Calculated properties

compound; symmetry; system; functional; remark; result; experiment
Fe2Pt2SnSb; R3m, no. 160; -; DFT (PBEsol); -; "D_calc 10.99 g/cm3; average nearest-neighbor distance ⟨d_NN⟩ 2.617 Å; a-axis length 4.296 Å; lattice parameter c 21.05 Å; avg. NN distance at the Fe site (4 neighbors) 2.632 Å"; -
Be2BiI; P3m1, no. 156; -; PBE+D3(BJ); without LO-TO splitting; highest optical phonon frequency at Γ 509 cm^-1; -
MgNbPBr; Pmm2; -; r2SCAN meta-GGA; doubtful: it includes the strain energy of another functional's geometry; formation energy -0.25 eV per atom; -
vacancy-ordered double perovskite cesium chloroplatinate; Fm-3m, no. 225; -1.5% biaxial strain in the (001) plane; GLLB-SC; -; hole effective mass (harmonic mean over directions) 4.039 m₀; -
Gd7Fe4InGe12; P4/m, no. 83; -; PBE+U; -; magnetic moment 1.89 μ_B/atom; -
Hf2ZrTiN4; P2/m, no. 10; -; SCAN; -; electronic density of states near the Fermi level (within about 0.2 eV) 0.343 states/eV per atom; -
copper gallium diselenide; I41/amd, no. 141; -; DFT (PBE); -; electronic density of states near the Fermi level (within about 0.2 eV) 0.392 states/eV per atom; -
RuPtNi2Si4; Pm, no. 6; -; r2SCAN meta-GGA; -; electronic density of states near the Fermi level (within about 0.2 eV) 0.342 states/eV per atom; -
Cd2Hg3Se2Te3; Imm2, no. 44; -3% biaxial strain in the (001) plane; DFT (PBEsol); -; "a-axis length 4.373 Å; b lattice parameter 4.374 Å; lattice parameter c 32.91 Å; D_calc 7.215 g/cm3; average nearest-neighbor distance ⟨d_NN⟩ 2.710 Å; shortest Se–neighbor distance in the first coordination shell 2.648 Å"; -
Cu3Au-type Pt3Pb; -; -; SevenNet-l3i5 (machine-learned potential); -; volume 17.7 Å^3/atom; volume = 16.71 Å³/atom (diffraction)
W2ReS5Se; -; sheet; DFT (PBEsol); -; "electronic density of states near the Fermi level (within about 0.2 eV) 0.494 states/eV per atom; near-E_F spin polarization 16.27 %; max. atomic spin moment m_s 0.291 Bohr magnetons"; -
Mo4SSe3Te4; P3m1; -0.8% biaxial strain in the (0001) plane; PBE+D3(BJ); -; volume 21.1 Å^3/atom; -
Ti2SiGe; C2/m, no. 12; -; AM05; -; formation energy -0.59 eV per atom; -
Sn2Si4CGe5; P3m1, no. 156; -; DFT (PBE); -; formation energy 0.30 eV per atom; -
Ga3ScO6; R32, no. 155; -; HSE06 hybrid DFT; -; computed E_gap 4.93 eV; -
W3MoN4; Pmm2, no. 25; +0.8% biaxial strain in the (100) plane; DFT (PBE); -; "a-axis length 2.857 Å; b lattice parameter 5.839 Å; lattice parameter c 5.015 Å; D_calc 13.96 g/cm3; average nearest-neighbor distance ⟨d_NN⟩ 2.187 Å; shortest W–neighbor distance in the first coordination shell 2.157 Å"; -
Ga3Al3N5As; Cm, no. 8; -; DFT (PBE); -; computed E_gap 0.00 eV; -
LaBi2FeO6; R3, no. 146; at 15 GPa; PBE0; -; max. atomic spin moment m_s 4.166 Bohr magnetons; -
titanium nitride; -; -; DFT-LDA; -; volume 9.2 Å^3/atom; volume = 9.51 Å³/atom (diffraction)
hexagonal chromium disilicide; -; -1.2% uniaxial strain along [0001]; GW (G0W0@PBE); -; computed E_gap 0.48 eV; unstrained CrSi2 (P6222): band gap = 0.3 eV (approximate)
Ge3C; P-4m2, no. 115; -1.2% biaxial strain in the (110) plane; MACE-MPA-0 (machine-learned potential); -; volume 16.7 Å^3/atom; -
breathing pyrochlore CuGaCr4S8; -; +1% uniaxial strain along [111]; MACE-MPA-0 (machine-learned potential); -; volume 17.9 Å^3/atom; -
TaCu; C2/m, no. 12; -1% biaxial strain in the (010) plane; DFT (PBE); -; volume 15.4 Å^3/atom; -
BaSrHf2O6; P4/mmm; +1% uniaxial strain along [001]; AM05; -; electron effective mass m* 0.46 m₀; -
β-germanium nitride; P63/m, no. 176; started as P63; r2SCAN meta-GGA; doubtful: it includes the strain energy of another functional's geometry; formation energy -0.16 eV per atom; Ge3N4 (phase not stated): formation enthalpy = -15.1 kcal/mol (298 K)
LiNi; Pm-3m, no. 221; -; LAK; -; mean carrier speed at the Fermi energy 4.785 10⁵ m/s; -
In4GaAlP6; Cm; +1.12% shear strain between [001] and [010]; PET-OMAD-S (machine-learned potential); -; "energy relative to the unstrained structure 0.209 meV atom⁻¹; shear stress component 0.247 GPa"; -
In5Ga3Se8; P3m1; -; HSE06@PBE; -; computed minimum direct band gap 1.016 eV; -
calcium fluoride; Fm-3m, no. 225; -0.75% uniaxial strain along [110]; DFT (PBE); -; computed minimum direct band gap 7.357 eV; unstrained CaF2 (fluorite, Fm-3m): smallest direct gap = 11.7 eV (single crystal, Γ15-Γ1 interband transition, above exciton peak, reflection spectra)
cubic SRO; Pm-3m, no. 221; at 5 GPa; DFT (PBE); doubtful; "electronic density of states near the Fermi level (within about 0.2 eV) 0.540 states/eV per atom; near-E_F spin polarization 4.39 %"; -
iron; Fm-3m, no. 225; -; SevenNet-l3i5 (machine-learned potential); -; "Hill-averaged shear modulus G_H 68.87 GPa; Young's modulus E in the Hill approximation 174.2 GPa; second-order elastic constant C11 139.8 GPa; second-order elastic constant C12 114.8 GPa; second-order elastic constant C44 174.4 GPa; Poisson's ratio ν_H in the Hill approximation 0.264"; "Fe (Im-3m): shear modulus = 81 GPa (298 K), Young's modulus = 197 GPa (refined iron); Fe (α): Poisson's ratio = 0.29 (298 K, isotropic solid)"
zirconium nitride; P63/mmc, no. 194; +2.25% biaxial strain in the (10-10) plane; DFT (PBE); without LO-TO splitting; highest optical phonon frequency at Γ 572 cm^-1; -